GaScCO (R-3m, No. 166); PBEsol; min. optical phonon freq. at Γ (imag. as negative) 101.0 1/cm; ε∞ (isotropic average) 8.911; long-wavelength refractive index n∞ averaged over polarisation directions 2.985
Ba3CaMg2 (P4/mmm); PBEsol; min. optical phonon freq. at Γ (imag. as negative) 45.60 1/cm; phonon contribution to the basal-plane electrical resistivity at room temperature 49.76 μΩ·cm; phonon contribution to the c-axis resistivity at room temperature 102.7 μΩ·cm; dimensionless electron–phonon coupling λel-ph 0.318; electronic MFP λe (T = 300 K) 4.660 nm
BiHfTi2 (P4/mmm, No. 123), lattice fixed to that of Ti2TaBi; PBEsol; min. optical phonon freq. at Γ (imag. as negative) 108.7 1/cm
ZnFe6Si (P4/mmm, No. 123); PET-OMat-S (machine-learned potential); min. optical phonon freq. at Γ (imag. as negative) 76.59 1/cm
SnCaNa2STe3 (Cm, No. 8), +2% isotropic strain within the (100) plane; r2SCAN; min. optical phonon freq. at Γ (imag. as negative) 32.79 1/cm; ε∞ (isotropic average) 4.487; long-wavelength refractive index n∞ averaged over polarisation directions 2.118
Cu2AgPS4 (Pmn2_1, No. 31); PBEsol; min. optical phonon freq. at Γ (imag. as negative) 40.75 1/cm
CsKPdC2 (P3m1); vdW-DF-C09; min. optical phonon freq. at Γ (imag. as negative) 40.22 1/cm
rock-salt SrO, under uniaxial strain of -1.6% in the [111] direction; PBEsol; min. optical phonon freq. at Γ (imag. as negative) 209.0 1/cm; ε∞ (isotropic average) 3.891; long-wavelength refractive index n∞ averaged over polarisation directions 1.973; linear birefringence (e-ray index minus o-ray index) -0.008; vs experiment: unstrained SrO (Fm-3m): electronic permittivity 3.46; unstrained SrO (rock-salt, Fm-3m): refractive index 1.856 (at 656 nm)